Task: estimate the strained cells' levels (r²SCAN, without spin-orbit coupling) result for tetragonal Sr4As2O in I4/mmm, No. 139.
Answer: valence-band deformation potential 2.7 eV

Task: estimate the Boltzmann equation in r²SCAN+rVV10 result for trigonal Cs3LaSb2O6 in P-3m1, No. 164.
Answer: coherence fraction κ_C/(κ_P + κ_C) at 300 K in vdW-corrected r2SCAN 6.64 %, max/min LTC anisotropy at 300 K (DFT-r2SCAN + BTE) 2.01, lattice thermal conductivity along the least conductive direction at 300 K (BTE, r2SCAN) 1.20 W m-1 K-1, average frequency-normalised phonon broadening at 300 K from r2SCAN including dispersion interactions 2.5 % and BTE-calculated mean phonon thermal conductivity κ_ph at 300 K using the r²SCAN functional 2.01 W m-1 K-1

Q: What does PBEsol with the coupling to phonons give for Zr9TiIn2 in Pmmm?
A: The electronic heat capacity coefficient γ_el is 60.74 mJ/(mol K²).

Task: estimate the r²SCAN result for a (2 0 -3)-oriented surface of monoclinic AsSe2 in C2, No. 5.
Answer: surface energy 0.35 J m-2

Task: estimate the r²SCAN+rVV10 result for the (210) surface of Sr2Ga in Pnma.
Answer: electron work function 2.90 eV

Task: estimate the r²SCAN+rVV10 result for tetragonal ThSiTe in I4/mmm, No. 139.
Answer: incompressibility 81 GPa

Q: What does r²SCAN give for CaRh in Cmcm?
A: The formation energy from the elements is -0.35 eV per atom.

Task: estimate the HSE06 result for Ag2CdSnTe4 in I-4.
Answer: theoretical smallest direct gap 0.75 eV

Task: estimate the r²SCAN result for a (0 1 0)-oriented surface of orthorhombic BaIrIn6 in Immm, No. 71.
Answer: surface energy 0.65 J m-2

Q: What does the bands' velocities (r²SCAN, with PBEsol's spin-orbit correction) give for rhombohedral Hf2ZrC2 in R-3m, No. 166?
A: The plasma energy ħω_p (r2SCAN) is 3.54 eV.

Task: estimate the HSE06 result for orthorhombic BiMoO4 in Pna21, No. 33.
Answer: formation energy from the elements -1.60 eV per atom

Q: What does r²SCAN+rVV10 give for Sc4Ru3Ga in R-3m?
A: The current spin polarization (I_maj − I_min)/(I_maj + I_min) is 0.00 %, the rms group velocity of electrons at the Fermi energy is 4.49 10⁵ m/s, the lowest plasma frequency ω_p along any direction is 3.79 eV, the resistivity–mean free path product is 15.4 10⁻¹⁶ Ω m², the ρλ figure of merit along the optimum axis is 15.2 10⁻¹⁶ Ω m² and the ρ × λ (worst-case axis) is 15.8 10⁻¹⁶ Ω m².

Task: estimate the r²SCAN result for monoclinic KLa2NbO6 in C2/m, No. 12.
Answer: total magnetic moment per atom 0.00 Bohr magnetons per atom

Task: estimate the BSE on r²SCAN result for tetragonal Ba2OTe in P4/nmm, No. 129.
Answer: linear dichroism in O K-edge XAS 0.53 Mb and Bethe-Salpeter exciton binding energy E_b of the first O 1s absorption peak -2.5 eV

Q: What does r²SCAN, from the Fermi surface give for cubic V3Zn in Pm-3n, No. 223?
A: The average unscreened plasma frequency is 2.53 eV.

Task: estimate the the Bethe-Salpeter equation for an X-ray absorption spectrum (on r²SCAN's bands) result for RbCOF3 in P21/c.
Answer: Bethe–Salpeter C 1s photoabsorption cross section at the lowest-energy peak 21.1 Mb

Q: What does r²SCANh give for monoclinic LaTaO4?
A: The formation energy from the elements is -3.55 eV per atom.

Q: What does r²SCAN give for orthorhombic LiCN in Pnma, No. 62?
A: The incompressibility is 8 GPa.

Task: estimate the HSE06+D3 result for rhombohedral PbZrO3 in R-3, No. 148.
Answer: theoretical smallest direct gap 4.62 eV, mass per unit volume 7.15 g/cm³ and decomposition energy (negative if stable) 91 meV per atom
Experimentally, PbZrO3 (Pbam) has a density of 8.3 g/cm³.

Q: What does r²SCAN give for Fe5Al4Si in P4/mmm?
A: The mass per unit volume is 5.71 g/cm³, the decomposition energy (negative if stable) is 28 meV per atom, the energy of cohesion is 4.47 eV per atom and the D(E_F) is 0.39 per eV per atom.

Task: estimate the DD-RSH-CAM with spin-orbit coupling result for orthorhombic Cu2ZnGeSe2S2 in Pmn21, No. 31.
Answer: theoretical energy by which the lowest direct gap exceeds the band gap with the DD-RSH-CAM functional 0.00 eV

Task: estimate the r²SCAN+rVV10 result for V(PO4)F in C2/c.
Answer: formation energy from the elements -2.65 eV per atom

Q: What does DD-RSH-CAM with spin-orbit coupling give for rhombohedral ScInO3 in R-3, No. 148?
A: The theoretical band-gap energy is 5.92 eV.

Task: estimate the r²SCAN result for eta-MgZn2.
Answer: volume 16.0 A^3/atom
In the lab, MgZn2 (P63/mmc) shows a volume of 16.23 Å³/atom (diffraction).